Computed values

* RhCo2Fe (Pmm2): PET-OMat-S (machine-learned potential) (remark: not the ground state; without LO-TO splitting) highest zone-center phonon 237 cm-1
* TiCdO3 (Pnma), uniaxial strain ε = +1.6% along [001]: DFT-LDA calculated band gap 2.12 eV [measured: unstrained TiCdO3 (Pnma): band gap = 2.8 eV (powder, diffuse reflectance)]
* ordered Ag2CdSiSe0.5S0.5Te3 (P1): DFT (PBEsol) volume 28.5 Å³/atom
* Cd5SeTe4 (I-4m2): DFT (PBEsol) electron effective mass 0.05 m_e
* NiCo4RhRu2 (P4/mmm): r2SCAN meta-GGA (remark: doubtful; without LO-TO splitting) highest zone-center phonon 243 cm-1
* InB3P4 (P3m1): rev-vdW-DF2 formation energy -0.16 eV/atom
* WFe2AuN (P4/mmm): PET-OMat-S (machine-learned potential) (remark: not the ground state) formation energy 0.01 eV/atom
* Al3Ga3P4As2 (P3m1): DFT (PBEsol) bulk modulus 80 GPa